tungsten titanium molybdenum telluride (W2TiMoTe8) (P1, no. 1), neutral tungsten vacancy (VW), pure-element reservoirs, 24-atom supercell; rVV10; E_form 1.89 eV
intermetallic ScZrRu2 (Fm-3m, no. 225); LAK (remark: doubtful: the average over energy may be far from the value at the Fermi level itself, and can even change the other way); electronic density of states near the Fermi level (within about 0.4 eV) 0.443 states/eV per atom
calcium tin oxide (Ca2SnO4) (Pbam, no. 55), substitutional magnesium impurity at the calcium site (MgCa), 1/8 substitution; HSE06 hybrid DFT (remark: doubtful: it includes the strain energy of another functional's geometry); ΔE_sub 1.24 eV
calcium bismuth oxide (Ca5Bi3O12) (P-62m, no. 189); HISS; electronic density of states near the Fermi level (within about 0.4 eV) 0.110 states/eV per atom
HfTi2Si2 (P4/mbm), (101) surface, 9.0 Å film; r²SCAN+SOC; WF 3.68 eV
intermetallic La6RhCo2 (P-31m, no. 162), (10-10) face, slab thickness = 12.1 Å; r2SCAN meta-GGA; electronic density of states near the Fermi level (within about 0.2 eV) 1.056 states/eV per atom
SnSSe, neutral sulfur-on-selenium antisite (SSe) in a sheet, pure-element reservoirs, 24-atom supercell; rSCAN (remark: doubtful: it includes the strain energy of another functional's geometry); E_form -0.12 eV
chalcopyrite LiAlTe2, (110) face, slab thickness = 6.7 Å; DFT-LDA (remark: doubtful: it includes the strain energy of another functional's geometry); surface energy σ 0.47 J/m2
strontium vanadium oxide (SrV3O8) (C2/m, no. 12); SOGGA; total magnetic moment per atom 0.08 Bohr magnetons per atom
ordered Hf0.2Zr0.4Ti0.4N (I4mm, no. 107), (110) face, slab thickness = 8.9 Å; r2SCAN meta-GGA; WF 2.05 eV
platinum bismuth selenide (PtBiSe) (P213, no. 198), (001) face, slab thickness = 6.4 Å; r²SCAN+SOC; E_vac − E_VBM 4.70 eV
calcium indium oxide (Ca3InO) (Pm-3m, no. 221), substitutional sodium impurity at the calcium site (NaCa), 4.17% Na doping; r2SCAN meta-GGA; lattice parameter a 4.861 Å; lattice volume change on a per-atom basis -0.172 %
CuZn2P2O8 (P-1, no. 2), (001) face, slab thickness = 12.3 Å; BEEF-vdW (remark: doubtful: it includes the strain energy of another functional's geometry); surface energy σ 0.32 J/m2
intermetallic Zr2TiIn (P4/mmm, no. 123), substitutional tantalum impurity at the zirconium site (TaZr), 1/16 substitution; r2SCAN meta-GGA; ΔE_sub 0.62 eV
Cu, substitutional vanadium, 3.7% V doping; r2SCAN meta-GGA; lattice parameter a 3.592 Å; mean dopant-site bond length (CN = 12) 2.559 Å; lattice volume change on a per-atom basis 1.430 %
ScHfPd4Ga2 (P-6m2), W substituting for Hf, 1 in 4; HSE06 hybrid DFT; ΔE_sub 3.67 eV
ordered In0.25Ga0.75P0.25As0.75 (Pmm2, no. 25), neutral gallium vacancy (VGa) (next to 4 As), pure-element reservoirs, 32-atom supercell; HSE06 hybrid DFT (remark: doubtful: it includes the strain energy of another functional's geometry); E_form 4.30 eV
K2NaBP2 (C2/m, no. 12); MACE-MPA-0 (machine-learned potential); volume per atom 26.8 Å3/atom [measured: volume = 27.16 Å³/atom (diffraction)]
RhHg2 (P4/mmm), neutral Hg vacancy, 24-atom cell, Rh-rich; MS1 (remark: doubtful: it includes the strain energy of another functional's geometry); E_form 1.92 eV
CaMgGa2 (Fm-3m), (110) surface, 9.8 Å film; DFT (PBEsol); WF 3.50 eV
intermetallic Ti6TaCo5 (Immm, no. 71); SOGGA; electronic density of states near the Fermi level (within about 0.4 eV) 0.965 states/eV per atom; spin polarization near E_F 7.87 %; maximum spin magnetic moment on a single atom 0.544 μB
melilite-type Ba2MgGe2O7; HSE06 hybrid DFT; calculated VBM–CBM gap 5.51 eV
intermetallic Ti5Rh3 (P4/mmm, no. 123), substitutional tantalum impurity at the titanium site (TaTi) (site 1 of 3), 1/20 substitution; r²SCAN-L (remark: doubtful: it includes the strain energy of another functional's geometry); ΔE_sub 1.05 eV
cesium iron molybdenum oxide (CsFeMo2O8) (P-3, no. 147), neutral iron-on-molybdenum antisite (FeMo), pure-element reservoirs, 36-atom supercell; r²SCAN+rVV10 (remark: not the ground state; doubtful: it includes the strain energy of another functional's geometry); E_form 5.46 eV
potassium osmium bromide (K2OsBr6) (C2/m, no. 12); HSE12; total magnetic moment per atom 0.22 Bohr magnetons per atom
TlAsTe2 (R3m, no. 160), neutral tellurium-on-thallium antisite (TeTl), pure-element reservoirs, 28-atom supercell; SevenNet-l3i5 (machine-learned potential); E_form 0.55 eV
Cu3Al3SiSe8 (P-4, no. 81); r2SCAN meta-GGA; ΔE_f -0.71 eV/atom
hafnium copper germanide (HfCuGe2) (P4/nmm, no. 129), (100) face, slab thickness = 3.8 Å; DFT-LDA; WF 4.68 eV
In2Ga2P3As (Cm), Al substituting for In (next to 4 P), 1 in 8; r²SCAN+rVV10; ΔE_sub -0.77 eV
Sc3CuZnCd2Si2 (Amm2, no. 38); SevenNet-l3i5 (machine-learned potential); ΔE_f -0.49 eV/atom
intermetallic CaIn6Sn (P4/mmm, no. 123), neutral indium vacancy (VIn) (site 2 of 2), periodic cell with 32 atoms; HSE06 hybrid DFT; electronic density of states near the Fermi level (within about 0.4 eV) 0.393 states/eV per atom
L12 TiIr3 (Pm-3m, no. 221), substitutional tantalum impurity at the titanium site (TaTi), 1/8 substitution; r²SCAN+SOC; electronic density of states near the Fermi level (within about 0.4 eV) 0.647 states/eV per atom